crystal, space group, case, theory, remark, calculated energy band gap [eV], lab value
MgCd2Zn4O7, Cm, under biaxial strain of -1% in the (001) plane, PBE0, -, 2.98, -
Ti3Rh, Pm-3n, -, HISS, -, 0.00, -
TaVIr2O8, Immm, under biaxial strain of -1% in the (001) plane, HSE06, -, 0.00, -
Ti2NbNi, P4/mmm, -, r2SCAN, -, 0.00, -
BaAg2As2, I4/mmm, same cell size and shape as BaAg2Si2, HSE06, -, 0.00, -
cubic Li3Sb, -, -, GW (G₀W₀@PBEsol), -, 1.35, band gap 1.25 eV (β)
In3P2Sb, I-4m2, -, HSE06, -, 0.62, -
Mg2Be3S4Se, Imm2, -, HSE06, -, 3.41, -
Zr2S, P63/mmc, "+1.5% [0001] uniaxial strain, lateral dimensions fixed", r2SCAN, -, 0.00, -
Sb2O5, C2/c, -, LDA, -, 0.39, Sb2O5 (phase not stated): band gap 3.0 eV (anodic passive film on the metal)
CoAl4As4Se, R3m, -, HSE06, -, 1.51, -
Ca2AuSb, Fm-3m, -, PBEsol, -, 0.17, -
CsKNa2Se2, P4mm, -, PBEsol, -, 1.91, -
VN2F4, P-1, -, HSE06+D3(BJ), -, 4.11, -
YZn3InO6, R3m, -, PBE0, -, 3.13, -
CaWO4, I41/a, "+3% [001] uniaxial strain, lateral dimensions fixed", HSE06, -, 5.85, -
CuPt-ordered InAlP2, -, -, HSE06, -, 2.08, "Al0.5In0.5P (alloy, F-43m): smallest direct gap 2.69 eV (film, 5 K)"
La4N2S3, C2/c, +1.5% axial strain in the [010] direction, DD-PBE0, -, 2.74, -
YRhTe, F-43m, -, PBEsol, -, 0.34, -
NaLaOsH6, F-43m, -, DD-RSH-CAM, -, 4.62, -
Zr2TaRu6In3, Cmmm, -, HSE12s, -, 0.00, -
Y6O, P-31m, -, r2SCAN, -, 0.00, -
Ba2ScO3F, P4/nmm, -2.4% axial strain in the [001] direction, SG4, -, 3.79, -
K2LaTlI6, R3, same cell size and shape as K2YTlI6, HSE06, -, 3.88, -
CdHgZn2Se4, P3m1, -, PBEsol, doubtful: the gap is so narrow that the bands may be crossed or inverted, 0.10, -
SiC, P42/mnm, -, GFN1-xTB (tight binding), -, 3.01, "SiC (phase not stated): band gap 2.3 eV (298 K, one of two polymorphs)"
CdHg3S3Te, Pmn21, -, HISS, -, 1.09, -
SnSi2Ge2, Cm, -, PBEsol, -, 0.18, -
NbVB8, C2/m, at 6 GPa, LDA, -, 0.00, -
Cd5SSeTe3, R3m, -, HSE06, -, 0.98, -
KCdSbBr6, P312, -, LAK, -, 3.32, -
Pb2SnS3, Immm, -, LDA, -, 0.00, -